NaBa2Cu3S5 (C2/m) by optB86b-vdW -> volume 21.0 A^3/atom [measured: volume 21.12 Å³/atom (150 K, diffraction)]
CsCuZrS3 (Cmcm) by GGA-PBEsol -> volume 23.0 A^3/atom